Simulation summary

At the DFT (r2SCAN) level, tetragonal Rb2FBr (P4/mbm) ([100] axis strained uniaxially by +0.5%) shows a mean electron mass of 0.42 m_e. At the DFT-PBE level, trigonal ordered Sn0.375Si0.125Ge0.5 (P3m1) (-1% isotropic strain within the (11-20) plane) shows a lowest optical phonon at the zone centre (negative if imaginary) of 29.30 cm⁻¹. According to DFT-PBE, tetragonal ordered ZrVGe0.5Si0.5 (P4mm) has a density of states within about 0.2 eV of the Fermi level of 0.490 states/eV per atom. At the PET-MAD-S 1.6 (machine-learned potential) level, monoclinic WTaGeSi3 (Cm) shows an energy of formation of -0.24 eV/atom. As measured, unstrained YNbO4 (C2/c) has a volume of 12.36 Å³/atom (diffraction). At the PET-OMat-S+D3(BJ) (machine-learned potential) level, monoclinic yttrium orthoniobate (YNbO4) (P2/c) (+0.75% isotropic strain within the (010) plane) shows a volume of 12.4 Å³/atom. At the DFT-PBE level, indium mononitride (InN) (+1.5% isotropic strain within the (0001) plane) shows a strain normal to the (0001) plane of -1.118 %. According to DFT-PBE, cubic Cr3Ni20B6 (Fm-3m) has a largest spin moment on one atom of 2.670 μB. At the PET-OMAD-S (machine-learned potential) level, orthorhombic WMo2Si6 (C222) ([010] axis strained uniaxially by -1.5%) (remark: without LO-TO splitting) shows a top optical phonon of 411 cm-1.